ZrTe (F-43m) by PET-OMat-S (machine-learned potential) → cell volume per atom 34.4 Å3/atom [measured: ZrTe (P-6m2): volume = 23.63 Å³/atom (diffraction)]
alpha-HgS by rev-vdW-DF2 → cell volume per atom 24.1 Å3/atom [measured: volume = 23.55 Å³/atom (diffraction)]
MgZrRuRh (P-42m) by PET-MAD-S 1.6 (machine-learned potential) → cell volume per atom 16.0 Å3/atom
Nb$_{2}$PtAg$_{3}$ (Pmm2) by PET-OMat-S (machine-learned potential) → cell volume per atom 17.1 Å3/atom
K$_{3}$TaSeTe$_{3}$ (R3m), uniaxially strained by -1% along [0001] by DFT (PBEsol) → cell volume per atom 36.2 Å3/atom
Pb$_{2}$ZrTiO$_{6}$ (P4mm) by DFT (PBEsol) → cell volume per atom 13.4 Å3/atom
ScCr4C4 (I4/m) by PET-OMat-S (machine-learned potential) → cell volume per atom 10.3 Å3/atom
Co6NiTa2Si2 (P3m1) by r2SCAN meta-GGA → cell volume per atom 11.9 Å3/atom
SNF$_{3}$ (Pnma), pressure: 2 GPa by r2SCAN+D3(BJ) (remark: doubtful: two programs disagree under rev-vdW-DF2) → cell volume per atom 12.8 Å3/atom
CrSbF$_{6}$ (R-3) by r2SCAN meta-GGA → cell volume per atom 14.2 Å3/atom
Ti$_{5}$Pd$_{2}$NiSi$_{8}$ (Pm), -2% (001) biaxial strain by DFT (PBEsol) → cell volume per atom 13.8 Å3/atom
La$_{2}$Ir$_{3}$GeSi$_{4}$ (P-4m2), pressure: 1.5 GPa by DFT (PBEsol) → cell volume per atom 17.6 Å3/atom
ZrGa2-type TiAl$_{2}$, pressure: 4.5 GPa by HSE06 hybrid DFT → cell volume per atom 15.1 Å3/atom [measured: TiAl2 (Cmmm) at ambient pressure: volume = 16.09 Å³/atom (diffraction)]
ordered Ta$_{3}$Al$_{0.5}$Ga$_{0.5}$ (Amm2) by r2SCAN meta-GGA → cell volume per atom 17.3 Å3/atom
La$_{3}$NbO$_{7}$ (Cmcm) by DFT (PBEsol) → cell volume per atom 14.6 Å3/atom [measured: volume = 15.01 Å³/atom (diffraction)]
EuNiSn3 (I4mm), -1.6% biaxial strain in the (001) plane by PET-OMat-S (machine-learned potential) → cell volume per atom 24.0 Å3/atom
MoPd$_{4}$ (I4/m) by MACE-MPA-0 (machine-learned potential) → cell volume per atom 15.3 Å3/atom
Cr$_{2}$Ir (Cmcm), -3% (001) biaxial strain by DFT (PBEsol) → cell volume per atom 12.0 Å3/atom
Rb$_{2}$KNb$_{3}$O$_{9}$ (P3m1), pressure: 12 GPa by PET-OMat-S+D3(BJ) (machine-learned potential) → cell volume per atom 12.6 Å3/atom
WIr$_{2}$Co (Ama2) by r2SCAN meta-GGA → cell volume per atom 13.7 Å3/atom
HgGeS (Pmn2$_{1}$) by PET-OMAD-S (machine-learned potential) → cell volume per atom 22.5 Å3/atom
Au$_{3}$Ag (Pmm2) by DFT (PBEsol) → cell volume per atom 16.9 Å3/atom
La$_{4}$Pt$_{2}$Pd$_{2}$As$_{3}$P (C2) by DFT (PBEsol) → cell volume per atom 21.4 Å3/atom
Li$_{2}$BaSiO$_{4}$ (I-42m), -1% (100) biaxial strain by PET-OMat-S (machine-learned potential) → cell volume per atom 12.6 Å3/atom [measured: unstrained Li2BaSiO4 (P63cm): volume = 12.55 Å³/atom (298 K, diffraction)]
WAlO$_{4}$ (Cm) by r2SCAN meta-GGA → cell volume per atom 10.2 Å3/atom [measured: WAlO4 (C2/m): volume = 9.78 Å³/atom (diffraction)]
Bi2O2Te (I4/mmm) by SevenNet-0 (machine-learned potential) → cell volume per atom 20.8 Å3/atom
WMoPAs3 (Cm) by HSE06 hybrid DFT → cell volume per atom 16.0 Å3/atom
Na2GeN2 (C2/m) by DFT-LDA → cell volume per atom 15.4 Å3/atom
FePd$_{6}$Cu (P4/mmm) by EAM (force field) → cell volume per atom 14.1 Å3/atom
Mg2Mn3S2Te3 (R3m) by r2SCAN meta-GGA → cell volume per atom 28.3 Å3/atom
ScPd$_{6}$Bi (P4/mmm) by r2SCAN meta-GGA → cell volume per atom 16.5 Å3/atom
Pt$_{5}$SnP (P4/mmm) by MACE-MPA-0 (machine-learned potential) → cell volume per atom 16.2 Å3/atom